Simulation summary

| Compound | Space group | Case | Functional | Remark | Result | experimental value |
|---|---|---|---|---|---|---|
| Li2TaVO6 | R3 | on the lattice of Li2TaNbO6 | DFT (PBEsol) | doubtful | average electron effective mass 2.15 m_0 | - |
| BaTi<sub>2</sub>Sb<sub>2</sub>S | P4/mmm, #123 | - | PET-OMat-S (machine-learned potential) | - | incompressibility 58 GPa | - |
| PdPtTe<sub>2</sub> | P-3m1, #164 | 4 GPa | DFT (PBEsol) | - | cell length a 4.163 Å; lattice constant c 5.548 Å; theoretical density 11.10 g/cm3; mean NN distance 2.764 Å; shortest Pd–neighbor distance in the first coordination shell 2.774 Å; maximum distance from Pd to its first-shell neighbors 2.789 Å | - |
| ScIn2AlO6 | R3 | - | DFT (PBE) | - | incompressibility 170 GPa | - |
| La<sub>2</sub>ScGaO<sub>6</sub> | P2<sub>1</sub>/c, #14 | fixed La<sub>2</sub>ScInO<sub>6</sub> cell | DFT (PBEsol) | - | incompressibility 114 GPa | - |
| BiTaC<sub>2</sub> | P3m1, #156 | - | PBE+D3(BJ) | - | mean atomic volume 17.1 Å³/atom | - |
| RuPdZnPb | P4mm | -1.6% biaxial strain in the (001) plane | DFT (PBEsol) | - | frequency of the lowest Γ-point optical mode (negative values denote imaginary frequencies) 88.10 cm^-1 | - |
| Si<sub>8</sub>C<sub>5</sub>Ge<sub>3</sub> | Pm, #6 | 10 GPa | DFT (PBEsol) | - | mean atomic volume 12.6 Å³/atom | - |
| ScAlO3 | R32 | - | DFT (r2SCAN) | - | incompressibility 219 GPa | ScAlO3 (Pnma): bulk modulus = 218 GPa (isothermal equation of state from diffraction to 5.2 GPa) |
| InGaZnO4 | R3m | - | DFT (LDA) | - | average electron effective mass 0.19 m_0 | InGaZnO4 (amorphous): electron mass = 0.34 m_e |
| IrCoGeSi | P2<sub>1</sub>, #4 | -0.75% uniaxial deformation along [100] | DFT (PBE) | - | mean atomic volume 13.3 Å³/atom | - |
| FePtNi | P3m1, #156 | +1% (0001) biaxial strain | DFT (r2SCAN) | - | magnetization M 1.33 Bohr magnetons per atom | - |